Computed values

crystal; space group; case; lab value; functional; remark; result
C4H11NO2Te; Pmn21; at 1.5 GPa; -; LDA; -; calculated bandgap energy 2.39 eV
Pb6GeSi5; P3m1, #156; -; -; SCAN; -; electronic density of states near the Fermi level (within about 0.4 eV) 0.284 states/eV per atom
Co6VSi4 (cobalt vanadium silicide); P-6m2, #187; -; -; PET-OMat-S (machine-learned potential); -; "polycrystalline shear modulus in the Voigt-Reuss-Hill approximation 94.58 GPa; VRH-averaged elastic modulus E 246.9 GPa; C11 325.8 GPa; C12 153.5 GPa; C13 159.7 GPa; C33 304.9 GPa"
ThSF2; Pmmn, #59; -; -; r2SCAN; -; mean atomic volume 16.2 Å³/atom
Bi3RuAl2O9; P-3m1; -; -; PBEsol; -; "electronic density of states near the Fermi level (within about 0.4 eV) 0.299 states/eV per atom; spin polarisation near the Fermi level -48.69 %; largest on-site spin moment 0.638 μB"
MgPd5Sn; P4/mmm; -; -; HSEsol; -; calculated bandgap energy 0.00 eV
Co4NiCu3 intermetallic; R-3m, #166; at 2.5 GPa; -; PBEsol; -; "unit cell dimension a 4.945 Å; unit-cell edge length c 12.12 Å; mass per unit volume 9.417 g/cm³; average distance from each atom to its closest neighbor 2.472 Å; minimum first-shell coordination distance d_min of Co 2.472 Å; maximum first-shell bond length around cobalt 2.473 Å"
Ti5WRu4 intermetallic; P4/mmm, #123; at 4 GPa; -; PBEsol+DMFT; -; "maximum long-time d-shell magnetic moment in the paramagnetic phase 0.070 μB; maximum equal-time d-shell moment 1.578 μB; effective mass enhancement 1.086"
Ag4Co; Ibam; +0.75% uniaxial strain along [100]; -; PET-OMat-S (machine-learned potential); -; "strain-induced change in total energy 0.131 meV per atom; uniaxial stress σ (positive in tension) 0.337 GPa"
MgLa2MnO6 (magnesium lanthanum manganese oxide); R-3, #148; -; -; PBEsol; -; "unit cell dimension a 5.490 Å; unit-cell edge length c 13.16 Å; mass per unit volume 6.573 g/cm³; average distance from each atom to its closest neighbor 2.006 Å"
RbKCdO2 (rubidium potassium cadmium oxide); I4mm, #107; +3% biaxial strain in the (001) plane; -; mBEEF; -; "strain-induced change in total energy 4.639 meV per atom; average in-plane stress (tensile positive) 1.098 GPa"
ordered AuInS1.5Te0.5; C2, #5; -; -; SG4; -; heat of formation -0.22 eV atom⁻¹
Ta2MnCuPt12 intermetallic; I4/mmm, #139; +0.5% biaxial strain in the (001) plane; -; PBEsol; -; "unit cell dimension a 5.573 Å; unit-cell edge length c 15.40 Å; mass per unit volume 19.59 g/cm³; average distance from each atom to its closest neighbor 2.740 Å; minimum first-shell coordination distance d_min of Cu 2.756 Å; maximum first-shell bond length around copper 2.786 Å"
Ga2SeTe2; Imm2, #44; +1.5% uniaxial strain along [100]; unstrained Ga2SeTe2 (defect zincblende with ordered vacancy planes, F-43m): band gap = 1.22 eV (optical transmission and reflectance); WC; -; calculated bandgap energy 0.95 eV
Ag2Sn5 intermetallic; C2/m, #12; -; -; PET-OMat-S (machine-learned potential); doubtful; heat of formation 0.05 eV atom⁻¹
Pd4AuCuSn2 intermetallic; Pmmm, #47; -4.5% biaxial strain in the (001) plane; -; LDA; -; "electronic density of states near the Fermi level (within about 0.2 eV) 0.497 states/eV per atom; strain-induced change in total energy 43.58 meV per atom; average in-plane stress (tensile positive) -11.35 GPa"